rock-salt NaCl [Fm-3m] by SCAN => calculated lowest direct bandgap 5.968 eV [observed: band gap = 8.97 eV]
BaPbCu2O4 [Amm2] by MACE-MPA-0 (machine-learned potential) (remark: without LO-TO splitting) => ω_max(Γ) 547 cm^-1
K1 O4 Sr1 V1 [Pnma], -3% (100) biaxial strain by PET-OMAD-S (machine-learned potential) => average volume per atom 14.5 Å³/atom [observed: unstrained K1 O4 Sr1 V1 (Pnma): volume = 15.30 Å³/atom (diffraction)]
Ru3Co3Al2 [P-6m2] by DFT (LDA) => total magnetic moment per atom 0.38 μB per atom
1T-MoTe2 [P-3m1], at 1 GPa by rev-vdW-DF2 => average volume per atom 25.0 Å³/atom [observed: MoTe2 (P63/mmc) at ambient pressure: volume = 24.96 Å³/atom (diffraction)]
Mo1 N3 Zr2 [P-3m1] by PET-MAD-S 1.6 (machine-learned potential) => formation energy from the elements -1.39 eV atom⁻¹
C1 Cr1 S1 [Pmn2_1] by DFT-PBEsol => cell length a 2.890 angstrom, b 5.223 angstrom, lattice parameter c 4.273 angstrom, crystal density 4.946 g/cm³, mean NN distance 1.800 angstrom, shortest S nearest-neighbour distance 1.717 angstrom
Ga2PSb [P3m1] by DFT-r2SCAN => D(E) averaged from about 0.2 eV below to about 0.2 eV above EF 0.025 states/eV per atom
Sn3SiO8 [R-3] by DFT-PBE => B0 212 GPa
Cr1 Li2 O4 Sr1 [P3_121] by PBE+U => average volume per atom 12.4 Å³/atom
Hg [P6/mmm], uniaxial ε_[0001] = +1.6%, ε⊥ = 0 by PBE+D3 => ⟨vF⟩ 9.884 10⁵ m/s
β-Si3N4 [P63/m] by DFT-PBEsol => CBM effective mass 0.50 m₀ [observed: Si3N4 (amorphous): electron mass = 0.5 m_e (film, approximate value)]
As1 Ga3 Sb2 [I-4m2] by DFT-PBEsol => crystal density 5.493 g/cm³, mean NN distance 2.566 angstrom, cell length a 4.229 angstrom, lattice parameter c 17.84 angstrom, average nearest-neighbor distance at the 4-coordinate Sb site 2.624 angstrom
Al1 As4 Sc2 Y1 [Pmmm], at 5 gigapascals by DFT-r2SCAN => calculated electronic band gap 0.00 eV
CdZnS2 [P-4m2], +1% biaxial strain in the (110) plane, other dimensions held by WC => calculated electronic band gap 1.12 eV
zinc-blende SnC by DFT-PBE => crystal density 6.594 g/cm³, mean NN distance 2.203 angstrom, cell length a 5.087 angstrom, minimum distance from Sn to any other atom 2.203 angstrom